| Crystal | Symmetry | Case | Theory | Remark | Result | observed |
|---|---|---|---|---|---|---|
| PdTe4 | Pmna | - | r²SCAN+rVV10 | - | atomic volume 28.1 A^3/atom | - |
| Ra2InSb2F | P42/mcm | - | r²SCAN+rVV10 | - | shear modulus G 19 GPa; modulus of elasticity 49 GPa | - |
| MgPt4Sn7(112) slab | I-42m | slab: large | BEEF-vdW, on RPBE's structures | - | BEEF-vdW oxygen adsorption energy E_ads 0.47 eV; CO adsorption energy (BEEF-vdW) -0.56 eV; BEEF-vdW adsorption energy difference E_ads(O) − E_ads(CO) 1.03 eV | - |
| Cr4O5F2 | P1 | - | r²SCAN+U+rVV10 | - | bulk modulus K 99 GPa | - |
| Li6MgTe4 | P42/nmc | - | mBJ | - | calculated difference between the lowest direct gap and the fundamental band gap in mBJ 0.00 eV | - |
| PdPt17S36 | P2/m | - | r²SCAN+rVV10 | - | ρ 7.55 g/cm3; E_hull (compound itself excluded from the hull) 5 meV/atom; cohesive energy E_c 4.49 eV per atom | - |
| Rb2PtI6 (rubidium hexaiodoplatinate(IV)) | Fm-3m | - | HSE06 with spin-orbit coupling | - | calculated band gap E_g 1.07 eV | optical gap = 1.33 eV (powder) |
| Dy2Ru2BeSi3 | Amm2 | neutral point defect V_{Dy} | r2SCAN | 4f moments left out | change in net magnetic moment per vacancy 0.00 Bohr magnetons | - |